* vacancy-ordered double perovskite Rb2TeCl6 (Fm-3m): PBEsol volume 29 Å³ per atom; vs measured: volume = 29.66 Å³/atom (diffraction)
* H$_{6}$HgSr$_{2}$ (I4/mmm, #139): PBEsol volume 12 Å³ per atom
* Zn2AsBr (R3m): AM05 volume 26 Å³ per atom
* NaLaRuTaO6 (F-43m): PBEsol volume 12 Å³ per atom
* ZrTiO4 (Cm), -1.6% uniaxial strain along [010]: PBEsol volume 13 Å³ per atom
* O$_{2}$SnZn (P4mm, #99): MACE-MPA-0+D3(BJ) (machine-learned potential) volume 17 Å³ per atom
* MgN$_{4}$Si$_{2}$Zn (Pc, #7), at p = 20 GPa: PBEsol volume 10 Å³ per atom
* cubic fluorite O$_{2}$Sn, at p = 3 GPa: r2SCAN volume 11 Å³ per atom; vs measured: O2Sn (P42/mnm) at ambient pressure: volume = 11.92 Å³/atom (diffraction)